DFT results

When tetragonal Zn6NbHf in P4/mmm is calculated with HSE12s, the density of states within about 0.2 eV of the Fermi energy is 0.411 states/eV per atom.
When La2YBiTe2 in Imm2 (+2.4% uniaxial strain along [001], other dimensions held) is calculated with hybrid DFT (HSE06), the density of states within about 0.2 eV of the Fermi energy is 0.447 states/eV per atom, the strain-induced change in total energy is 5.515 meV/atom and the uniaxial tensile stress (negative in compression) is 2.153 GPa.
We ran AM05 on hexagonal RhMnAs in P-62m (spins up-up-down) and found that its density of states within about 0.2 eV of the Fermi energy is 0.915 states/eV per atom, its spin polarization around the Fermi energy is -4.16 %, its largest local magnetic moment (spin contribution) is 3.301 Bohr magnetons and its energy relative to the solution from a ferromagnetic initial guess is 183.5 meV per Mn atom. Experiment gives RhMnAs (P-62m) an ordered moment of 3.55 μB (for Mn, roughly, at 6 K, by neutron diffraction).
When trigonal Al3AgTi in P3m1 is calculated with DFT (LDA), the density of states within about 0.2 eV of the Fermi energy is 0.650 states/eV per atom.